DFT results

PET-MAD-S 1.6 (machine-learned potential) predicts that cubic Hg2ScAu (Fm-3m) has an average volume per atom of 19.9 Å3/atom.
r2SCAN gives Hf3TiN4 (Pm-3m) (+3% biaxial strain in the (001) plane) an average volume per atom of 11.6 Å3/atom.
revPBE gives tetragonal Al2Ru (P4/mmm) an average volume per atom of 17.3 Å3/atom.
SevenNet-0 (machine-learned potential) predicts that NaLi3C2O6 (C2/m) (at 12 GPa) has an average volume per atom of 8.4 Å3/atom.
SevenNet-0 (machine-learned potential) gives NiMnSb (I-4m2) (remark: not the ground state) an average volume per atom of 17.3 Å3/atom. Experimentally, NiMnSb (F-43m) has a volume of 17.16 Å³/atom (diffraction).
SevenNet-0 (machine-learned potential) gives CuGaSn2O6 (R3) an average volume per atom of 11.8 Å3/atom.
PET-OMat-S (machine-learned potential) predicts that tetragonal GaY2N3 (I4/mmm) has an average volume per atom of 13.5 Å3/atom.
rev-vdW-DF2 gives In3Ga2AlN6 (Cm) (at 4 GPa) an average volume per atom of 13.3 Å3/atom.
PW91 gives monoclinic LaBa2SbO6 (C2/m) (under 3 GPa) an average volume per atom of 16.3 Å3/atom.
PBE predicts that orthorhombic TiWO4 (Cmmm) (under biaxial strain of +1% in the (010) plane) has an average volume per atom of 11.2 Å3/atom.
non-SCC DFTB (tight binding) predicts that 3C-carborundum (F-43m) has an average volume per atom of 10.5 Å3/atom. Experiment gives SiC (F-43m) a volume of 10.35 Å³/atom (diffraction).
PBE gives tetragonal Cd2SSe (P-4m2) an average volume per atom of 28.0 Å3/atom.
LDA gives NiMn (P4/mmm) (remark: doubtful: the run may have ended in a false, metastable or unconverged electronic or spin state) an average volume per atom of 10.4 Å3/atom. When it is measured, the volume is 11.89 Å³/atom (diffraction).
r²SCAN+rVV10 gives tetragonal Cu2Ag2SeTe (P4mm) an average volume per atom of 18.6 Å3/atom.
PBE predicts that CuPt-type Ga2AsSb (under 3 GPa) has an average volume per atom of 25.6 Å3/atom.
PBEsol predicts that La2NiSi6 (Amm2) has an average volume per atom of 19.0 Å3/atom.
PBEsol gives L12 yttrium trialuminide an average volume per atom of 18.8 Å3/atom.
SevenNet-0 (machine-learned potential) gives tetragonal ZrHfN2 (P4/mmm) (under 3 GPa) an average volume per atom of 11.9 Å3/atom.
PBE predicts that PtAgCuAl (Pmmm) (-1% biaxial strain in the (001) plane) has an average volume per atom of 14.7 Å3/atom.
RPBE predicts that orthorhombic Ni3Pd3FeMn (Amm2) (under biaxial strain of +1.5% in the (001) plane) has an average volume per atom of 13.7 Å3/atom.
PBEsol predicts that monoclinic Sn4Si4C5Ge3 (Pm) (under biaxial strain of -1.5% in the (100) plane) has an average volume per atom of 16.5 Å3/atom.
PBEsol predicts that orthorhombic Hf2Sr2SiCl5 (Immm) (under biaxial strain of +1% in the (010) plane) has an average volume per atom of 23.8 Å3/atom.
r2SCAN gives trigonal AlGaP2 (P3m1) an average volume per atom of 20.4 Å3/atom.
rev-vdW-DF2 gives tetragonal Cu2CdMgO4 (P4mm) an average volume per atom of 13.3 Å3/atom.
LDA gives SnO2 (P63mc) (+3% biaxial strain in the (0001) plane) an average volume per atom of 12.4 Å3/atom. Measurements on unstrained SnO2 (P42/mnm) find a volume of 11.92 Å³/atom (diffraction).
SevenNet-0 (machine-learned potential) gives tetragonal ScHF2 (P4/mmm) an average volume per atom of 17.0 Å3/atom.
PBEsol predicts that rhombohedral RbTe2Se6 (R-3m) (under 1 GPa) has an average volume per atom of 32.6 Å3/atom.
PBEsol predicts that trigonal SnGe2Se3 (P-3m1) has an average volume per atom of 23.0 Å3/atom.
PET-OMat-S (machine-learned potential) gives cubic MnN2O6 (Pa-3) (under uniaxial strain of +2% in the [111] direction) an average volume per atom of 13.4 Å3/atom. Measurements on unstrained MnN2O6 (Pa-3) find a volume of 11.85 Å³/atom (diffraction).
PBEsol gives CaCoO2 (P4/mmm) (+1% uniaxial strain along [100]) an average volume per atom of 11.3 Å3/atom.
PBEsol gives rhombohedral NiCoSi4 (R-3m) an average volume per atom of 12.6 Å3/atom.
PBEsol gives orthorhombic Ag3Au (Pmmn) (under uniaxial strain of +1.2% in the [010] direction) an average volume per atom of 16.8 Å3/atom.